{"formula": "iron diantimonide", "sg": "Pnnm", "xc": "CHGNet 0.3.0 (machine-learned potential)", "mean atomic volume [Å³ per atom]": 20.2, "lab value": "volume = 20.32 Å³/atom (diffraction)"}
{"formula": "Ag3CuAl2", "sg": "P4mm", "case": "(110) surface, 4.3 Å film", "xc": "HSEsol", "remark": "doubtful: it includes the strain energy of another functional's geometry", "surface energy per unit area [J m⁻²]": 1.14}
{"formula": "tungstenite (tungsten disulfide)", "sg": "P6_3/mmc", "case": "2D slab, 4-layer-thick film", "xc": "r2SCAN+rVV10", "calculated minimum vertical band gap [eV]": 1.912, "lab value": "bulk WS2 (P63/mmc): smallest direct gap = 1.98 eV (300 K, A exciton transition energy, exciton binding not added)"}
{"formula": "Mn2Rh3Sb (manganese rhodium antimonide)", "sg": "P-3m1", "case": "(11-20) face, 8.7 Å slab", "xc": "HSEsol", "work function [eV]": 4.72}
{"formula": "Ta2AuAl intermetallic", "sg": "P4mm", "case": "(1 1 0) face, 8.0 Å slab", "xc": "HSEsol", "calculated bandgap [eV]": 0.00}
{"formula": "potassium hexafluorohafnate", "sg": "P-62m", "xc": "DFT (LDA)", "remark": "doubtful", "m_h* (harmonic average over directions) [mₑ]": 6.748}
{"formula": "Zr3Co2RhCu3Si6", "sg": "F222", "xc": "MACE-MPA-0 (machine-learned potential)", "E_f [eV per atom]": -0.67}
{"formula": "Ag6TaNbTe8 (silver tantalum niobium telluride)", "sg": "P-4m2", "case": "Pb_Ag defect (site 1 of 3), substituted fraction x = 1/12", "xc": "DFT-HSE06", "cell spin magnetic moment [Bohr magnetons]": 1, "highest spin magnetic moment among all atomic sites [Bohr magnetons]": 0.391}
{"formula": "RhGaO4", "sg": "I41md", "case": "(110) surface, 11.2 Å film", "xc": "OFR2", "remark": "doubtful: it includes the strain energy of another functional's geometry", "surface energy per unit area [J m⁻²]": 1.47}
{"formula": "BaMgS2", "sg": "Pnma", "xc": "rev-vdW-DF2", "calculated minimum vertical band gap [eV]": 2.361}
{"formula": "Ta2W3Mo2 intermetallic", "sg": "R-3m", "case": "(10-11) face, 11.4 Å slab", "xc": "MS1", "remark": "doubtful: it includes the strain energy of another functional's geometry", "surface energy per unit area [J m⁻²]": 3.52}
{"formula": "TiNb2Ru6Al3", "sg": "Immm", "case": "(001) surface, 12.9 Å film", "xc": "HSE12s", "calculated bandgap [eV]": 0.00}